DFT results

## BaBiO3 (P-1)
DFT-PBEsol results
volume per atom: 18.3 Å^3/atom
measured: BaBiO3 (C2/m): volume 16.42 Å³/atom (diffraction)

## CuCdZnTe3 (C2/m)
r2SCAN+rVV10 results
volume per atom: 29.4 Å^3/atom

## Bi$_4$Ti$_3$Cs$_2$Se (R-3m, #166), spin-paired calculation
r2SCAN+rVV10 results
volume per atom: 30.3 Å^3/atom

## In$_2$Zn$_{12}$Mg$_{12}$Te$_{13}$Se$_{13}$ (R3, #146)
HSEsol results
volume per atom: 27.6 Å^3/atom

## HfTi4N5 (R-3m)
DFT-r2SCAN results
volume per atom: 9.9 Å^3/atom

## Li2SbAs (I-4)
DFT-r2SCAN results
volume per atom: 22.4 Å^3/atom

## SnHgCu$_2$Te$_4$ (Pnma, #62)
DFT-PBEsol results
volume per atom: 29.1 Å^3/atom

## AlZr$_4$C$_2$ (Cmcm, #63)
DFT-r2SCAN results
volume per atom: 16.7 Å^3/atom

## Ge$_3$As$_2$Te$_6$ (P6$_3$mc, #186)
rev-vdW-DF2 results
volume per atom: 27.8 Å^3/atom

## Al$_3$SbTe$_3$ (Pna2$_1$, #33)
r2SCAN+rVV10 results
volume per atom: 31.3 Å^3/atom

## TaNa$_3$O$_4$ (I-43m, #217)
DFT-r2SCAN results
volume per atom: 12.0 Å^3/atom

## MgSc$_2$N (P6$_3$/mmc, #194)
DFT-r2SCAN results
volume per atom: 17.8 Å^3/atom

## PoTe2 (Pnnm)
r2SCAN+rVV10 results
volume per atom: 39.2 Å^3/atom

## Lu6YO9(OH)3 (P-6)
DFT-r2SCAN results
volume per atom: 12.3 Å^3/atom

## Al8C3N4 (R-3m)
DFT-r2SCAN results
volume per atom: 11.0 Å^3/atom
measured: volume 10.93 Å³/atom (diffraction)

## ScRbTe$_2$ (P6$_3$/mmc, #194)
r2SCAN+rVV10 results
volume per atom: 33.6 Å^3/atom

## Al$_2$ZnIrOs (I4mm, #107)
DFT-r2SCAN results
volume per atom: 13.5 Å^3/atom

## NbZrBaKO$_6$ (F-43m, #216)
DFT-r2SCAN results
volume per atom: 13.9 Å^3/atom

## Cu3PSe4 (Pmn21)
DFT-HSE06 results
volume per atom: 20.8 Å^3/atom
measured: volume 20.45 Å³/atom (diffraction)

## TiSi$_2$O$_6$ (P4$_3$2$_1$2, #96)
DFT-HSE06 results
volume per atom: 15.4 Å^3/atom

## VCu$_2$CsTe$_4$ (Ama2, #40)
DFT-r2SCAN results
volume per atom: 32.2 Å^3/atom

## GdBi6InGe4Te15 (#143)
r2SCAN+rVV10 results
volume per atom: 32.2 Å^3/atom

## Pd$_2$CsTe$_3$ (R-3m, #166)
r2SCAN+rVV10 results
volume per atom: 32.2 Å^3/atom

## pyrochlore V$_2$Lu$_2$O$_7$
r2SCANh results
volume per atom: 11.0 Å^3/atom